Hf$_{5}$As$_{4}$(011) slab (Cmce, No. 64) by DFT (r2SCAN) => γ$_{surf}$ 1.31 J/m²
CrNiMgO$_{4}$ (P4$_{1}$22, No. 91) by r2SCAN+U => shear modulus 67 GPa, modulus of elasticity 180 GPa
SiC (Pbca, No. 61) by r2SCAN, averaged at 300 K, over all directions => average hole effective mass 0.88 m_0 [measured: SiC (α, hexagonal, P63mc): hole mass = 1 m_e]
Be$_{2}$ZnMgTe$_{4}$ (C222$_{1}$, No. 20) by hybrid DFT (HSE06) => hole Fermi surface complexity factor (HSE06) 0.9, smallest principal hole effective mass (HSE06) 0.42 m_0, HSE06-calculated hole mass m$_{h}$ along the highest-mass direction 1.05 m_0, minimum same-k energy spacing between the topmost valence band and the next near the valence band maximum in HSE06 0.12 eV, assured HSE06 complexity factor for holes 0.9, assured hole density-of-states effective mass (HSE06) 0.52 m_0
ScLaCCl$_{2}$ (P2$_{1}$/m, No. 11) by DFT (r2SCAN) => density 3.92 g/cm³, E$_{hull}$ (compound itself excluded from the hull) 169 meV per atom, atomisation energy per atom 5.31 eV per atom
Ti$_{4}$Na$_{2}$O$_{9}$ (C2/m, No. 12) by DFT-PBEsol => density 3.66 g/cm³, E$_{hull}$ (compound itself excluded from the hull) 14 meV per atom
Sn$_{9}$As$_{6}$OS$_{2}$ (P1, No. 1) by DFT (r2SCAN) => average volume per atom 25.9 Å³ per atom
SrSnAs2 (R-3m) by DFT (r2SCAN) => shear modulus 28 GPa, modulus of elasticity 73 GPa
zircon-type CrCaO$_{4}$ by r2SCAN+U => average volume per atom 13.6 Å³ per atom [measured: volume = 13.89 Å³/atom (diffraction)]
LiYTe5 (Cmcm), compare: mixture by DFT-PBEsol => volume V from the PBE functional revised for solids (PBEsol) 34.19 Å³ per atom, PBEsol formation enthalpy ΔH$_{f}$ at 0 K -0.689 eV per atom
Al$_{4}$Pt$_{2}$Li (R$\bar{3}$m, No. 166) by DFT (r2SCAN) => density 7.85 g/cm³, E$_{hull}$ (compound itself excluded from the hull) -1 meV per atom, atomisation energy per atom 4.84 eV per atom, DOS(E$_{F}$) 0.31 per eV per atom
V$_{3}$Na$_{2}$O$_{8}$ (P4bm, No. 100) by r2SCAN+U => enthalpy of formation -2.35 eV per atom
Ti$_{29}$N$_{35}$ (P$\bar{1}$, No. 2) by OFR2 => enthalpy of formation -1.78 eV per atom
Sr$_{3}$BaO$_{4}$ (Pm$\bar{3}$m, No. 221) by hybrid DFT (HSE06) => computed band gap 3.93 eV
Ir$_{3}$Si$_{4}$(301) slab (Pnma, No. 62) by DFT (r2SCAN) => work function φ 5.03 eV
L12 Fe$_{3}$Ge by DFT (r2SCAN) => shear modulus 74 GPa, modulus of elasticity 193 GPa
TiNi2Pt (P4/mmm) by DFT (r2SCAN) => average volume per atom 12.7 Å³ per atom
RaSr$_{2}$O$_{6}$ (P$\bar{1}$, No. 2) by DFT (r2SCAN) => enthalpy of formation -2.04 eV per atom
BaWS4 (I41/acd) by r2SCAN+rVV10 => average volume per atom 30.5 Å³ per atom
Sb4TeSe5 (P21/c), (010) surface by r2SCAN+rVV10 => valence band maximum below the vacuum level 5.24 eV
RuSn$_{2}$Zr$_{12}$AlO$_{32}$ (Fmm2, No. 42) by DFT (r2SCAN) => average volume per atom 11.2 Å³ per atom
NiRhP6 (C2/m), (110) surface by DFT (r2SCAN) => γ$_{surf}$ 1.10 J/m²
sulvanite-type TaCu$_{3}$Se$_{4}$ (P$\bar{4}$3m, No. 215) by DFT (r2SCAN) => ε$_{elec}$ from r2SCAN 6.57
Be$_{2}$Pd$_{3}$P (P4/mmm, No. 123) by DFT-PBEsol => average volume per atom 13.4 Å³ per atom
Ni$_{7}$YAg$_{23}$KF$_{48}$ (P$\bar{1}$, No. 2) by r2SCAN+U => largest atom-resolved magnetic moment 1.70 μB, saturation magnetization 0.07 T, energy change from FM to the most stable non-FM ordering -43.4 meV per magnetic atom
NiPt2Sn6 (P-3m1), (01-11) surface by RPBE => adsorption energy of atomic carbon at the GGA-RPBE level 4.01 eV, ΔE_CH$_{3}$* (RPBE) 0.85 eV, RPBE adsorption energy of C relative to that of CH$_{3}$ 3.16 eV
Ca3Ag2Sn2P4 (P-3m1) by r2SCAN+rVV10 => density 4.49 g/cm³, E$_{hull}$ (compound itself excluded from the hull) 67 meV per atom, atomisation energy per atom 3.79 eV per atom, DOS(E$_{F}$) 0.11 per eV per atom
SnZnF$_{6}$ (R$\bar{3}$, No. 148), In replacing Zn by the study of a defect in DD-RSH-CAM (with r2SCAN+rVV10's lattice and size correction) => DD-RSH-CAM donor ionization energy 1.54 eV, defect acceptor level above the VBM (DD-RSH-CAM) 9.91 eV, distance of the deepest charge transition level from the closer band edge, calculated with DD-RSH-CAM 1.54 eV
Nb$_{5}$Ta$_{6}$Au$_{3}$CaO$_{30}$ (R3, No. 146) by hybrid DFT (HSE06) => computed minimum direct band gap 2.37 eV, computed E$_{gap}$ with SO coupling 1.81 eV
GaAg$_{15}$BP$_{15}$N$_{32}$ (I$\bar{4}$, No. 82) by r2SCANh => computed band gap 2.43 eV
VTl$_{3}$O$_{4}$ (P6$_{3}$, No. 173) by DFT (r2SCAN) => density 7.02 g/cm³, E$_{hull}$ (compound itself excluded from the hull) -42 meV per atom, atomisation energy per atom 4.47 eV per atom
La2Th2TiN5 (Immm) by DFT-PBEsol => shear modulus 86 GPa, modulus of elasticity 219 GPa